Computed values

When a neutral Al vacancy (next to 5 Ni and 3 Ru) in RuNi2Al3 (P-3m1) (36-atom cell, from the pure elements) is calculated with MS-PBEl (remark: doubtful: it includes the strain energy of another functional's geometry), the energy of formation is 2.8 eV.

We ran r2SCAN on a neutral missing Pd atom (site 2 of 2) in tetragonal Sc₅RuPd₄ (P4/mmm, no. 123) (40-atom supercell) and found that its near-Fermi-level density of states (DOS, window half-width ≈ 0.4 eV) is 0.577 states/eV per atom.

We ran PBEsol on a neutral Ru antisite on the Ga site in tetragonal RuPtGa₂ (P4/mmm, no. 123) (32-atom supercell) (remark: doubtful: the average over energy may be far from the value at the Fermi level itself, and can even change the other way) and found that its near-Fermi-level density of states (DOS, window half-width ≈ 0.4 eV) is 0.465 states/eV per atom.

When a two-dimensional crystal of monoclinic In₄Se₃S (P2/m, no. 10) (1-layer slab) is calculated with HSE12s (remark: doubtful), the orientationally averaged effective hole mass (harmonic average) is 3.765 m0.

When a (110) slab of orthorhombic LaAuIn (Pnma, no. 62) (8.1 Å thick film) is calculated with AM05 (remark: doubtful: it includes the strain energy of another functional's geometry), the E_surf is 1.2 J/m2.

When tetragonal CoAgCu₄ (P4mm, no. 99) is calculated with PBEsol, the V/N is 12 Å3/atom.

We ran r²SCAN+D3(BJ) on a two-dimensional crystal of trigonal Y₂GeCl₂ (P3̄m1, no. 164) (2L) and found that its CBM depth below vacuum is 4.1 eV.

When a (010) slab of monoclinic SrLaO₄ (Cm, no. 8) (8.1 Å thick film) is calculated with r²SCAN+D3(BJ)-ATM, the near-Fermi-level density of states (DOS, window half-width ≈ 0.2 eV) is 1.140 states/eV per atom.

We ran PBEsol on triclinic Cr₃Se₄ (P1̄, no. 2) and found that its a is 3.480 Å, its length of lattice vector b is 6.258 Å and its c is 6.652 Å.

We ran r2SCAN on substitutional Zn on the Li site in trigonal KLi₂AcBi₂ (P3̄m1, no. 164) (1 in every 8 substituted) and found that its ΔE_sub is 1.2 eV.

When substitutional Pd on the Cu site in hexagonal La₅CuBi₃ (P6₃/mcm, no. 193) (1 in every 4 substituted) is calculated with GAM (remark: doubtful: it includes the strain energy of another functional's geometry), the ΔE_sub is -1.2 eV.

We ran DD-r²SCANH on a neutral missing Sn atom in rhombohedral CaSnN₂ (R3̄m, no. 166) (28-atom supercell) and found that its computed maximum gap around the Fermi energy is 1.201 eV, its computed HOMO-LUMO energy gap ΔEHL is 0.000 eV, its net magnetic moment of the simulation cell (spin only) is 4 μ_B and its largest atomic spin magnetic moment is 0.462 μ_B. In experiments on undoped CaSnN2 (R-3m), the band gap is 2.3 eV (UV-vis diffuse reflectance).

When a neutral missing Si atom (site 6 of 11) in triclinic Ge₃Si₁₁C₂ (P1, no. 1) (32-atom supercell) is calculated with HSEsol, the near-Fermi-level density of states (DOS, window half-width ≈ 0.4 eV) is 0.109 states/eV per atom.

We ran PBEsol on substitutional Ge on the Nb site in Cr3Si-type Nb₃Pt (1 in every 24 substituted) and found that its ΔE_sub is -0.1 eV.

We ran AM05 on a (112̄0) slab of rhombohedral In₂Ga₂STe₃ (R3m, no. 160) (10.4 Å thick film) (remark: doubtful: it includes the strain energy of another functional's geometry) and found that its E_surf is 0.2 J/m2.

When ZrZn2Al5 (P-1) is calculated with PET-OMAD-S (machine-learned potential), the V/N is 16 Å3/atom.